Na2C2 in Pa-3; r2SCAN meta-GGA; calculated band gap: 3.96 eV
Pt2FeMn in Pmmm; r2SCAN meta-GGA; calculated band gap: 0.00 eV
Si2H6Te in Pnn2; r2SCAN+D4; calculated band gap: 3.56 eV
HfLaN3 in Pmmn; HSE06 hybrid DFT; calculated band gap: 1.35 eV
Y2Ti2O5S2 in I4/mmm; DFT (PBE); calculated band gap: 0.81 eV; vs experiment: band gap 1.9 eV
Be2CaAsP in Pnma; r2SCAN meta-GGA; calculated band gap: 0.82 eV
In2Te3 in Cc; HSEsol; calculated band gap: 1.30 eV; vs experiment: In2Te3 (sphalerite, high-temperature, F-43m): band gap 1.0 eV (298 K, approximate)
YBO3 in P2_12_12_1; r2SCAN meta-GGA; calculated band gap: 5.79 eV
Ga2Te3 in Cc; HSEsol; calculated band gap: 1.31 eV; vs experiment: Ga2Te3 (sphalerite type, F-43m): band gap 1.1 eV
NiYGe2 in Cmcm; r2SCAN meta-GGA; calculated band gap: 0.00 eV
cubic perovskite TlMnCl3 in Pm-3m; r2SCAN+U+rVV10; calculated band gap: 4.18 eV
HfK2I6 in Fm-3m; HSE06 hybrid DFT; calculated band gap: 2.91 eV
ZnLiKTe2 in I-4m2; HSE06 hybrid DFT; calculated band gap: 2.39 eV
ordered BeTe0.25Se0.75 in I-42m; DD-RSH-CAM with spin-orbit coupling; calculated band gap: 3.20 eV
CdCsAs in Cmcm; HSE06 hybrid DFT; calculated band gap: 0.99 eV
LiNbN2 in P21/m; r2SCAN meta-GGA; calculated band gap: 1.51 eV
Ni2Se3 in Cmc21; r2SCAN meta-GGA; calculated band gap: 0.00 eV
CoBiO3 in R-3; HSE06 hybrid DFT; calculated band gap: 3.23 eV; vs experiment: CoBiO3 (tetragonal perovskite, P4mm): band gap 1.7 eV (powder, soft X-ray emission and absorption)
HfTlCsO3 in Ama2; HSE06 hybrid DFT; calculated band gap: 3.85 eV
V2Fe3Tl3O11 in P1; r2SCAN meta-GGA; calculated band gap: 1.07 eV
Cu2InAlTe4 in I-4; r2SCAN+rVV10; calculated band gap: 0.98 eV
Ru2SrP2 in I4/mmm; DFT (PBE); calculated band gap: 0.00 eV
Sr2H3(NH2) in Imm2; DD-RSH-CAM with spin-orbit coupling; calculated band gap: 6.31 eV
Pr4CoIr3O14 in R-3m; r2SCAN+U (remark: 4f levels left out); calculated band gap: 0.00 eV
ThZrC2 in I41/amd, no spin; r2SCAN meta-GGA; calculated band gap: 0.00 eV
Y2O2Se in P-3m1; HSE06 hybrid DFT; calculated band gap: 3.18 eV
KSbS3 in Pc; r2SCAN+rVV10; calculated band gap: 1.39 eV
CrLi2O4 in I-42d; r2SCAN meta-GGA; calculated band gap: 2.92 eV
Pd3KBr7 in R3; HSE06 hybrid DFT; calculated band gap: 1.01 eV
Y2KSbTe2 in P-3m1; HSE06 hybrid DFT; calculated band gap: 0.80 eV
TaLiO3 in Pnna; HSE06 hybrid DFT; calculated band gap: 4.72 eV; vs experiment: TaLiO3 (R3c): band gap 4.6 eV
Ba3VO6B in P-3; r2SCAN+U; calculated band gap: 1.35 eV